## CaAuLi in Cm
HSE06 results
density of states within about 0.4 eV of the Fermi energy: 0.400 states/eV per atom

## Pt2InF8 in C2/m, under biaxial strain of +3% in the (010) plane
LDA results
density of states within about 0.4 eV of the Fermi energy: 0.241 states/eV per atom

## ordered PdSe1.75S0.25 in P3m1
rVV10 results
density of states within about 0.4 eV of the Fermi energy: 0.427 states/eV per atom
highest zone-center phonon frequency of the computed cell: 257.8 1/cm
mixing enthalpy with respect to P-3m1 PdSe2 and P-3m1 PdS2: 1.762 meV atom⁻¹

## L10 CoPt in P4/mmm
PBEsol+SOC results
density of states within about 0.4 eV of the Fermi energy: 1.230 states/eV per atom
maximum spin magnetic moment on a single atom: 1.835 Bohr magnetons
maximum on-site orbital magnetic moment (absolute value): 0.097 Bohr magnetons
observed: ordered moment = 1.7 μB (for Co, on a powder)

## SrCu2O3 in Pmmn, -0.5% strain applied along the [001] axis
optB88-vdW results
density of states within about 0.4 eV of the Fermi energy: 0.297 states/eV per atom

## Y6InBiO2 in Fm-3m
PBEsol results
density of states within about 0.4 eV of the Fermi energy: 0.825 states/eV per atom
G_VRH: 31.33 GPa
E_VRH: 83.84 GPa
highest zone-center phonon frequency of the computed cell: 380.4 1/cm
mixing enthalpy with respect to Pm-3m Y3InO and Pm-3m Y3BiO: 3.278 meV atom⁻¹
Poisson's ratio ν_H in the Hill approximation: 0.338

## ZrSc in Pmma, 1/1 SL
HISS results
density of states within about 0.4 eV of the Fermi energy: 0.892 states/eV per atom

## NbW2Mo9 in Immm, +0.75% biaxial strain in the (010) plane
AM05 results
density of states within about 0.4 eV of the Fermi energy: 0.584 states/eV per atom